Calculated properties

rev-vdW-DF2 run on orthorhombic GeS in Pnma, -1.5% biaxial strain in the (100) plane finished: directionally averaged hole effective mass (harmonic mean) = 0.434 m₀, E(ε) − E(0) = 3.555 meV atom⁻¹, mean in-plane stress σ_∥ (positive = tensile) = -1.738 GPa; vs lab value: unstrained GeS (orthorhombic layered, Pnma): hole mass 2.44 m_e (along c, 77 K, ARPES)
HSE06@PBE run on monoclinic O4 Si1 Sn1 in P2₁ finished: theoretical minimum direct band gap = 4.381 eV
RPBE run on InGa2Al2P5 in R3m (remark: doubtful) finished: effective mass of electrons = 0.15 m₀
r²SCAN run on tetragonal Ni2 O4 Zn1 in I4₁/a finished: maximum site-projected spin moment = 0.930 Bohr magnetons
PET-OMAD-S (machine-learned potential) run on hexagonal C3 In1 V4 in P6₃/mmc finished: Hill shear modulus = 122.1 GPa, Young's modulus E in the Hill approximation = 304.4 GPa, elastic stiffness constant C11 = 368.8 GPa, elastic stiffness constant C12 = 109.0 GPa, elastic stiffness constant C13 = 129.6 GPa, elastic stiffness constant C33 = 330.5 GPa
PET-OMAD-S (machine-learned potential) run on cubic WO₃, -1% uniaxial strain along [110] finished: E(ε) − E(0) = 0.961 meV atom⁻¹, uniaxial normal stress (compression negative) = -2.206 GPa
DFT-LDA run on cubic C1 Ga4 in P4̄3m (remark: without LO-TO splitting) finished: highest Γ-point phonon frequency = 480 cm^-1
PET-OMat-S (machine-learned potential) run on hexagonal C2 Si1 Ti1 in P6₃mc finished: bulk elastic modulus = 180 GPa
GGA-PBEsol run on rock-salt TiN in Fm-3m, at 3 GPa finished: DOS at E_F = 0.406 states/eV per atom, Fermi-surface average of v_F = 7.375 10⁵ m/s
GGA-PBEsol run on rhombohedral Mg3 Pb5 S7 Se1 in R3m finished: formation energy per atom = -0.84 eV per atom
PBE+U run on cubic Mg4 Mn6 O13 in I4̄3m finished: formation energy per atom = -2.06 eV per atom
r²SCAN run on cubic Hf1 La1 O6 Sr2 in Fm3̄m finished: formation energy per atom = -3.14 eV per atom
GGA-PBE run on monoclinic Co1 Ru1 Sn2 in P2₁, -1% biaxial strain in the (010) plane finished: d_max from Ru to its first coordination shell = 3.216 Å, strain along the (010) plane normal = 0.939 %
DFT-LDA run on monoclinic Al2 Ga2 In1 N5 in Cm finished: effective mass of electrons = 0.22 m₀
GGA-PBE run on tetragonal Co2 Cu1 in I4/mcm, at 12 GPa finished: volume change = -6.176 %
PET-MAD-S 1.6 (machine-learned potential) run on monoclinic Pb8 Se1 Te7 in C2/m, -1.6% uniaxial strain along [010] finished: mean atomic volume = 34.3 Å3/atom